PBEsol gives the (010) face of SnGeN2 in Ima2 (film 11.7 angstroms in thickness) an electron affinity of 3.93 eV.
revPBE gives the (111) face of Cs2GeCl6 (cesium hexachlorogermanate) in Fm-3m (film 17.7 angstroms in thickness) an electron affinity of 4.23 eV.
PBE+D3(BJ) gives the (010) face of Sn2PbO3 in P2_1/m (film 7.9 angstroms in thickness) an electron affinity of 3.42 eV.
revTPSS predicts that Sb_{P} in a sheet of P (phosphorus) (x_Sb = 3.12%) (remark: doubtful) has an electron affinity of 4.36 eV.
PBE predicts that the (0001) face of beta-silicon nitride in P6_3/m (film 5.8 angstroms in thickness) has an electron affinity of 3.88 eV. Experiment gives Si3N4 (amorphous) an electron affinity of 2.1 eV.
LDA predicts that the (11-20) face of Si2GeSn in R3m (H-terminated 4.1 Å slab) has an electron affinity of 3.09 eV.
PBE predicts that the (110) face of sinoite (disilicon dinitride oxide) (film 9.4 angstroms in thickness) has an electron affinity of 3.12 eV.
PBE+D3(BJ) predicts that the (11-20) surface of Al2PAs in R3m (11.9 Å film) has an electron affinity of 4.46 eV.
LDA gives the (110) face of ZB indium phosphide (film 4.2 angstroms in thickness) an electron affinity of 3.77 eV. When it is measured, the electron affinity is 4.4 eV ((110) face, derived from the photoelectric threshold).
PBEsol gives the (100) face of VLiCs2S4 in Fddd (film 5.8 angstroms in thickness) an electron affinity of 3.62 eV.
PBE+D3(BJ) predicts that the (11-20) face of AlGa2NP2 in P3m1 (film 7.3 angstroms in thickness) has an electron affinity of 4.12 eV.
HSE06 predicts that the (10-10) face of ZnCdS2 in P6_3mc (film 3.5 angstroms in thickness) has an electron affinity of 3.29 eV.
PBE+D3(BJ) predicts that a two-dimensional (2D) nanosheet of Ga2TeSe in P3m1 (1L) (remark: doubtful) has an electron affinity of 4.16 eV.
r²SCAN gives the (110) face of roquesite (copper indium sulfide) (film 3.9 angstroms in thickness) an electron affinity of 3.81 eV. When CuInS2 (chalcopyrite, I-42d) is measured, the electron affinity is 4.04 eV.
PBEsol gives the (11-20) face of CuSrSb in P6_3/mmc (film 8.9 angstroms in thickness) an electron affinity of 2.92 eV.
PBE gives the (110) face of zinc-blende SiGe (H-terminated 7.9 Å slab) an electron affinity of 3.36 eV.
HSE06@PBE predicts that a two-dimensional (2D) nanosheet of alpha-germanium selenide in Pnma (4L) has an electron affinity of 3.52 eV. When GeSe (Pnma) is measured, the electron affinity is 4.27 eV (ionisation energy less the band gap).
LDA gives a two-dimensional (2D) nanosheet of PtSSe in P2_1/m (1L) an electron affinity of 4.67 eV.
PBEsol+D3 gives the (11-20) surface of InAl2Sb3 in P3m1 (9.0 Å film) an electron affinity of 3.85 eV.
PBE+D3(BJ) gives a two-dimensional (2D) nanosheet of Sn2GeSSe5 in Cm (2L) (remark: doubtful) an electron affinity of 5.55 eV.
HSE06 predicts that a two-dimensional (2D) nanosheet of GeSSe in P3m1 (1L) (remark: doubtful) has an electron affinity of 5.67 eV.
PBEsol predicts that the (100) face of InI (indium(I) iodide) in Cmcm (film 9.5 angstroms in thickness) has an electron affinity of 3.66 eV.
PW91 gives the (0001) face of rh-indium(III) oxide (film 9.7 angstroms in thickness) an electron affinity of 5.11 eV. In experiments on In2O3 (Ia-3), the electron affinity is 4.45 eV.
PBEsol predicts that the (010) surface of TiGeO4 in Cmmm (9.6 Å film) has an electron affinity of 6.70 eV.
HSE06 gives the (110) face of zinc-blende silicon carbide (H-terminated 15.5 Å slab) an electron affinity of 3.08 eV.
r²SCAN+D3(BJ) gives a two-dimensional (2D) nanosheet of CdI2-type platinum dioxide (2L) an electron affinity of 5.46 eV.
HSE06@PBE gives a slab model of the (001) surface of MgO (magnesium oxide) (approximately 8 Å thick) an electron affinity of 1.28 eV.
revPBE predicts that a sheet of WMoSeSTe2 (remark: doubtful) has an electron affinity of 4.32 eV.
PBEsol gives the (100) face of anatase titanium dioxide (film 7.6 angstroms in thickness) an electron affinity of 4.91 eV. In experiments on TiO2 (anatase, I41/amd), the electron affinity is 3.9 eV.
HSE06 predicts that the (11-20) face of In2NP in P3m1 (film 3.9 angstroms in thickness) has an electron affinity of 3.50 eV.
PBE+D3(BJ) gives a sheet of PbI2 in P63mc (2 layers) an electron affinity of 3.80 eV.
PBE+D3(BJ) predicts that a sheet of SiS2 in P21/c (1 layer) has an electron affinity of 3.20 eV.